Computed values

- B5P3Sb2 (R3m): r2SCAN ρ_calc 4.570 g/cm^3, mean nearest-neighbour (NN) spacing 2.025 Å, unit cell dimension a 3.422 Å, lattice parameter c 41.97 Å, mean bond length between the B site and its 4 nearest neighbours 2.099 Å
- CaHgIn2F10 (P-1): DD-r²SCANH calculated band gap 7.62 eV
- Sc6Ru2LiAg3 (I4mm): PBEsol compression modulus 91 GPa
- hexagonal Ni3In2Sn (P6/mmm): SevenNet-0 (machine-learned potential) G_VRH 25.84 GPa, Young's modulus (Voigt–Reuss–Hill average) 72.01 GPa, c11 153.7 GPa, c12 106.2 GPa, c13 84.93 GPa, c33 155.5 GPa
- ZnWO4 (P2/c): HSE06 (remark: without LO-TO splitting) highest phonon wavenumber at q = 0 (without LO–TO splitting) 927 cm⁻¹ [measured: highest zone-centre phonon = 908 cm⁻¹ (wolframite, monoclinic, powder, 300 K, Raman scattering)]
- monoclinic Pb4SSe2Te (P2/m): M06-SX calculated smallest direct gap 0.711 eV
- orthorhombic Ca2Pd2CoNiP4 (C222): r2SCAN net spin moment 0.15 μB per atom
- rock-salt MgSe (Fm-3m): PET-OMAD-S (machine-learned potential) average volume per atom 20.2 Å^3/atom
- hexagonal Ba3BSbO3 (P6_3/mmc): PET-OMat-S (machine-learned potential) (remark: without LO-TO splitting) highest phonon wavenumber at q = 0 (without LO–TO splitting) 1143 cm⁻¹
- rhombohedral Ba2LaNbO6 (R-3): mBEEF formation energy from the elements -3.34 eV per atom
- La2Ni2Zn (C2/m): PBEsol average volume per atom 19.5 Å^3/atom
- CrB-type YGe (Cmcm), -3.6% uniaxial strain along [100]: PET-OMat-S (machine-learned potential) (remark: without LO-TO splitting) highest phonon wavenumber at q = 0 (without LO–TO splitting) 209 cm⁻¹